First-principles data

- PtPd2NiGe4 in Pm, +4.5% uniaxial strain along [001], other dimensions held: r2SCAN meta-GGA mean nearest-neighbour distance 2.470 angstrom, distance from germanium to the closest atom in its first coordination shell 2.444 angstrom, maximum first-shell Ge–neighbour separation r_max 2.919 angstrom
- SiC in P-4m2, under biaxial strain of +1% in the (001) plane: r2SCAN meta-GGA lattice parameter along the a axis 2.955 angstrom, c 9.815 angstrom, ρ 3.107 g cm⁻³, mean nearest-neighbour distance 1.808 angstrom, distance from carbon to the closest atom in its first coordination shell 1.720 angstrom, maximum first-shell C–neighbour separation r_max 1.865 angstrom [expt.: unstrained SiC (mixed 4H and 6H, P63mc): density 3.21 g/cm³ (ceramic, sintered with 1.5 wt% C added, about 0.6 wt% O in powder)]
- Cr3Ge in Fm-3m, under biaxial strain of +0.5% in the (111) plane: r2SCAN meta-GGA N(E) within ~0.2 eV of E_F 0.624 states/eV per atom, average band velocity magnitude at E_F 2.407 10⁵ m/s, spin polarization around the Fermi energy -96.14 %, largest atomic spin magnetic moment 2.882 μ_B, M_orb for the most magnetic atomic species -0.003 μ_B, E_strain 0.437 meV atom⁻¹
- ordered Hf0.75Zr0.25O2 in P-4m2, under biaxial strain of -3% in the (110) plane: GGA-PBEsol lattice parameter along the a axis 3.530 angstrom, c 9.977 angstrom, ρ 10.09 g cm⁻³, mean nearest-neighbour distance 2.063 angstrom, distance from zirconium to the closest atom in its first coordination shell 2.071 angstrom, maximum first-shell Zr–neighbour separation r_max 2.071 angstrom
- LaTiO3 in P3m1: r2SCAN meta-GGA magnetic moment per atom 0.20 μB/atom [expt.: LaTiO3 (phase not stated): saturation moment per atom 0.0014 μB (4.2 K, weak ferromagnet)]
- Nb2WCo4Ag in Pmmm: r2SCAN meta-GGA N(E) within ~0.2 eV of E_F 0.858 states/eV per atom
- CO2 in Pbcn, at 2 gigapascals: HSE06+D3 theoretical direct gap E_g,dir 8.481 eV
- Ga2Al2BAs5 in P1, ordered P1 structure with 63% unlike-atom pairs: HSE06 hybrid DFT E_f -0.37 eV per atom
- TaS2 in R-3m, at 4 gigapascals: vdW-DF-cx atomic volume 17.9 A^3/atom [expt.: TaS2 (Fmm2) at ambient pressure: volume 35.06 Å³/atom (diffraction)]
- GeTeS4 in P2/m, lattice fixed to that of SnTeS4: r2SCAN+D3(BJ) mean nearest-neighbour distance 2.493 angstrom, mean distance d_avg of the 6 nearest atoms from the Ge site 2.473 angstrom
- Li2TlAsS4 in I-42m, +1.5% equibiaxial strain in (100), other strain components zero: GGA-PBEsol absorption edge at α = 10 μm⁻¹ 2.638 eV, 589 nm reflectivity 25.12 %, optical constant n at 589 nm 2.989, optical extinction coefficient at a wavelength of 589 nm 0.234, optical constant n at 193 nm 1.642, optical extinction coefficient at a wavelength of 193 nm 2.029
- NbSe in P-6m2: MACE-MPA-0 (machine-learned potential) atomic volume 17.6 A^3/atom
- Pb3P2Se6 in P-3: GGA-PBEsol electron effective mass 0.38 m_e
- Nb2Mo2Cr6CoNi in P2/m: GGA-PBEsol atomic volume 12.8 A^3/atom
- LiSnAs in R-3m: DFT-LDA (remark: doubtful: it includes the strain energy of another functional's geometry) E_f -0.38 eV per atom
- Bi2GeN in P6_3/mmc: GGA-PBEsol E_f 0.55 eV per atom